Task: estimate the PET-OMat-S (machine-learned potential) result for tetragonal VZrSe$_{4}$ (P4/mmm).
Answer: volume per atom 22 Å3/atom

Task: estimate the LDA result for tetragonal Al$_{2}$PSb (P$\bar{4}$m2).
Answer: volume per atom 24 Å3/atom

Q: What does LDA give for MnFe2Pt9 (P4/mmm)?
A: The volume per atom is 14 Å3/atom.

In experiments on unstrained InAs (F-43m), the volume is 27.79 Å³/atom (diffraction).
Q: What does PBE+D3(BJ) give for indium monoarsenide (under biaxial strain of -1% in the (001) plane)?
A: The volume per atom is 28 Å3/atom.

Q: What does PET-OMat-S (machine-learned potential) give for orthorhombic Ni$_{3}$LaBa$_{2}$O$_{7}$ (Pmmm)?
A: The volume per atom is 14 Å3/atom.

Task: estimate the r2SCAN result for cubic Be$_{2}$Ge (Fm$\bar{3}$m).
Answer: volume per atom 13 Å3/atom

Task: estimate the r2SCAN result for ZrTaNb4N6 (C2/m) (at 2.5 GPa).
Answer: volume per atom 11 Å3/atom

Task: estimate the rVV10 result for monoclinic WPdS$_{2}$Se$_{2}$ (Cm).
Answer: volume per atom 21 Å3/atom

Task: estimate the PBE+D3(BJ) result for Au2AgIn2 (P3m1) (at 2 GPa).
Answer: volume per atom 20 Å3/atom

Q: What does r2SCAN give for monoclinic SnSi$_{3}$O$_{8}$ (C2/m) (under biaxial strain of -0.5% in the (100) plane)?
A: The volume per atom is 9 Å3/atom.

Experiment gives unstrained Ni (Fm-3m) a volume of 10.94 Å³/atom (293 K, diffraction).
Task: estimate the PBEsol result for Ni (Fm-3m) (-1.5% uniaxial strain along [110]).
Answer: volume per atom 10 Å3/atom

When WO3 (P6/mmm) is measured, the volume is 14.99 Å³/atom (diffraction).
Task: estimate the LDA result for h-tungstic oxide (P6/mmm).
Answer: volume per atom 15 Å3/atom

Task: estimate the SevenNet-0 (machine-learned potential) result for WMoSi4 (P2).
Answer: volume per atom 14 Å3/atom

Task: estimate the r2SCAN result for K2GeBr6 (P21/c).
Answer: volume per atom 31 Å3/atom

In experiments on Zr3GeO8 (I-42m), the volume is 10.91 Å³/atom (diffraction).
Task: estimate the MACE-MPA-0 (machine-learned potential) result for monoclinic Zr$_{3}$GeO$_{8}$ (C2/m).
Answer: volume per atom 12 Å3/atom

Task: estimate the PBE result for MnCoPd2 (Pmmm) (+0.5% uniaxial strain along [001]).
Answer: volume per atom 14 Å3/atom

Q: What does GFN1-xTB (tight binding) give for monoclinic Ge$_{9}$SnSi$_{2}$ (Cm) (ε_[010] = +1.5%, uniaxial)?
A: The volume per atom is 25 Å3/atom.

In experiments on RuTa (Pm-3m), the volume is 16.19 Å³/atom (diffraction).
Q: What does PBEsol give for B2 RuTa (Pm-3m)?
A: The volume per atom is 15 Å3/atom.

Q: What does r2SCAN give for ZrTi3O8 (P2)?
A: The volume per atom is 11 Å3/atom.

Task: estimate the PBEsol result for RhO2 (P42/mnm) (+1.5% uniaxial strain along [110]).
Answer: volume per atom 10 Å3/atom

When unstrained NiAl (Pm-3m) is measured, the volume is 11.96 Å³/atom (diffraction).
Q: What does r2SCAN give for B2 nickel monoaluminide (Pm$\bar{3}$m) (ε_[001] = -2.4%, uniaxial)?
A: The volume per atom is 12 Å3/atom.

Q: What does r²SCAN+D3(BJ) give for vacancy-ordered double perovskite PdCs$_{2}$I$_{6}$?
A: The volume per atom is 41 Å3/atom.

Task: estimate the optB86b-vdW result for trigonal Ge$_{3}$SSe$_{2}$ (P$\bar{3}$m1).
Answer: volume per atom 21 Å3/atom

Experimentally, PbFCl (P4/nmm) has a volume of 20.40 Å³/atom (diffraction).
Task: estimate the PET-OMat-S (machine-learned potential) result for cubic PbFCl (F$\bar{4}$3m).
Answer: volume per atom 24 Å3/atom

Experimentally, Cs2PbCl6 (Fm-3m) has a volume of 31.57 Å³/atom (diffraction).
Task: estimate the PW91 result for vacancy-ordered double perovskite caesium hexachloroplumbate(IV).
Answer: volume per atom 35 Å3/atom

Experiment gives unstrained NbN (P-6m2) a volume of 10.44 Å³/atom (diffraction).
Task: estimate the PBE result for WC-type NbN (P-6m2) (-0.8% biaxial strain in the (10-10) plane).
Answer: volume per atom 11 Å3/atom

Experiment gives YP (Fm-3m) a volume of 22.57 Å³/atom (diffraction).
Q: What does LAK give for rock-salt yttrium(III) phosphide (Fm$\bar{3}$m)?
A: The volume per atom is 24 Å3/atom.

Task: estimate the PBEsol result for trigonal AlTaHfC (P$\bar{3}$m1).
Answer: volume per atom 15 Å3/atom

Task: estimate the r2SCAN result for rhombohedral ScGaN$_{2}$ (R$\bar{3}$m).
Answer: volume per atom 10 Å3/atom

As measured, PdCu (Pm-3m) has a volume of 13.34 Å³/atom (diffraction).
Q: What does r2SCAN give for B2 PdCu (Pm-3m)?
A: The volume per atom is 13 Å3/atom.

Task: estimate the PBE+D4 result for orthorhombic AlKSTe (Pmm2) (at 1.5 gigapascals).
Answer: volume per atom 30 Å3/atom

Task: estimate the PBE result for hexagonal SnRu$_{3}$YSi (P$\bar{6}$m2).
Answer: volume per atom 18 Å3/atom